First-principles data

cubic Ba1 K1 O6 Ti2 [Fm-3m] | PBEsol (remark: without LO-TO splitting) | maximum zone-center phonon frequency (no LO-TO splitting) 751 cm⁻¹
orthorhombic Rh2 Ru1 Zn1 [Cmmm] | MACE-MPA-0 (machine-learned potential) | formation enthalpy -0.1 eV atom⁻¹
triclinic ordered In1.5Ga0.5SSe2 [P1] | PBEsol | CBM effective mass 0.12 m₀
tetragonal Ag1 Ba1 Li1 Se4 V1 [I-4] | PBEsol | formation enthalpy -0.9 eV atom⁻¹
SnSb2S2Te2 [R3m], +2.4% uniaxial strain along [1-100] | r2SCAN+rVV10 | c lattice constant 39.58 Å | calculated density 5.661 g/cm^3 | mean nearest-neighbour distance 2.814 Å | shortest Sn–X distance (X in the first shell) 2.920 Å | longest center-to-vertex distance in the Sn coordination polyhedron 3.298 Å | mean strain normal to the load axis -0.705 %
hexagonal Ag5 Sr1 [P6/mmm], +3% biaxial strain in the (11-20) plane | CHGNet 0.3.0 (machine-learned potential) | V/N 23 Å³/atom [measured: unstrained Ag5 Sr1 (P6/mmm): volume = 21.47 Å³/atom (diffraction)]
monoclinic Al1 B3 Ga2 N2 P4 [Cm], -0.75% biaxial strain in the (001) plane | HSE06 | frequency of the lowest Γ-point optical mode (negative values denote imaginary frequencies) 94.06 cm⁻¹
trigonal Al5 As6 In1 [P-31m], -2% uniaxial strain along [1-100] | BEEF-vdW | N(E) within ~0.4 eV of EF 0.328 states/eV per atom | strain energy per atom 1.441 meV per atom | uniaxial stress (tension positive) -1.402 GPa
RbSnP [R3m] | evGW0@PBEsol | calculated minimum direct energy gap 1.139 eV
tetragonal O2 Rb1 Sc1 [I-42d] | r2SCAN | hole conductivity effective mass (directional harmonic mean) 2.025 m₀
SrCaPtCu [F-43m] | LDA | N(E) within ~0.2 eV of EF 0.531 states/eV per atom | ⟨vF⟩ 5.939 10⁵ m/s
BaWF6 [P312] | r2SCAN+SOC | V/N 19 Å³/atom